Simulation summary

crystal  symmetry  functional  volume [Å³/atom]  measured
Sc2Si2SrTh  #129  r²SCAN  25.5  -
Ir2RhSe2Te4  #12  PBEsol  21.9  -
Al3As4Ga  #156  HSE06+D3  22.1  -
Sm2O3  Cmc21  r²SCAN  15.1  Sm2O3 (C2/m): volume = 14.97 Å³/atom (diffraction)